Formula	Space group	System	measured	Functional	Theoretical band-gap energy [eV]
Zr3ZnIn2	P4/mmm	(110) surface, 4.4 Å film	-	HISS	0.0
VP	I4<sub>1</sub>md	(100) surface plane, d<sub>slab</sub> = 14.1 Å	-	GGA-PBEsol	0.0
KNbO3	P4mm	-	-	HSE	2.9
WMo<sub>2</sub>AlN<sub>4</sub>	P3m1	-	-	rev-vdW-DF2	0.0
RuRh<sub>2</sub>Pt<sub>6</sub>	C2/m	(010) surface plane, d<sub>slab</sub> = 7.7 Å	-	r²SCAN+SOC	0.0
LiH4PCO3	P21/c	-	-	M06	8.1
UO<sub>2</sub>Br	Cmcm	freestanding sheet, 2-layer	-	r²SCAN+D3(BJ)	0.3
Rb3TcO4	I-42m	-	-	HSE	2.3
IrPtNi<sub>2</sub>Al<sub>4</sub>	I4mm	(100) surface plane, d<sub>slab</sub> = 8.1 Å	-	HSE	0.0
Co3Ga2Al2	R-3m	-	-	HSE	0.0
CrRu<sub>5</sub>Al<sub>4</sub>	P4/mmm	(101) surface plane, d<sub>slab</sub> = 11.6 Å	-	GGA-PBEsol	0.0
Co<sub>2</sub>NiCu	I-4m2	(100) surface plane, d<sub>slab</sub> = 3.5 Å	-	HSE12s	0.0
Fe2PdNi	I4/mmm	(100) surface, 9.0 Å film	-	HSEsol	0.0
MoRu<sub>2</sub>	P6<sub>3</sub>/mmc	(0001) surface plane, d<sub>slab</sub> = 6.5 Å	-	HSE	0.0
Mg<sub>2</sub>Er	P6<sub>3</sub>/mmc	-	-	HSEsol	0.0
HfNb<sub>2</sub>Ge	-	slab model of the (001) surface, thickness: approx. 8 Å, indexing: ordered cell	-	HSE	0.0
La<sub>2</sub>NiCuO<sub>6</sub>	-	slab model of the (11-20) surface, approximately 11 Å thick	-	r²SCAN	0.0
Sn<sub>3</sub>SiO<sub>8</sub>	P-4m2	-	-	HSE	4.1
SrGaBi	Pnma	(110) surface plane, d<sub>slab</sub> = 8.4 Å	-	HISS+SOC	0.0
BaIrNiZn	R3m	(11-20) surface plane, d<sub>slab</sub> = 8.5 Å	-	HSE	0.0
Fe<sub>2</sub>Ir	C2/m	(110) surface plane, d<sub>slab</sub> = 5.3 Å	-	PBEsol+DMFT	0.0
FrKCl2	R-3m	(11-20) surface, 11.7 Å film	-	r²SCAN	4.7
Ni2AuAgSn4	C2/m	-	-	BEEF-vdW	0.0
Ti<sub>6</sub>TeSe	Pm-3	-	-	HSE	0.0
Ag<sub>2</sub>Al	P4/nmm	(100) surface plane, d<sub>slab</sub> = 10.0 Å	-	GGA-PBEsol	0.0
HfFeNiSi<sub>2</sub>	I-4m2	(100) surface plane, d<sub>slab</sub> = 7.4 Å	-	HISS	0.0
SnSeTe	C2/m	(110) surface, 3.8 Å film	-	HSE12s+SOC	1.7
CsKMg<sub>2</sub>As<sub>2</sub>	P4mm	-	-	DD-RSH-CAM	2.0
bcc Nb	-	-	band gap 0 eV (a metal, no gap)	HSE	0.0
In<sub>3</sub>AsS<sub>2</sub>	Immm	(010) surface plane, d<sub>slab</sub> = 11.1 Å	-	HSE	0.0
Fe2TeSeS2	Pm	-	-	r²SCAN+rVV10	0.0
ScNbO<sub>4</sub>	Cmmm	-	ScNbO4 (P2/c): optical gap 4.8 eV (from a fit with excitons, not a Tauc plot, at room temperature, by diffuse reflectance, on a powder)	evGW@r²SCAN	4.2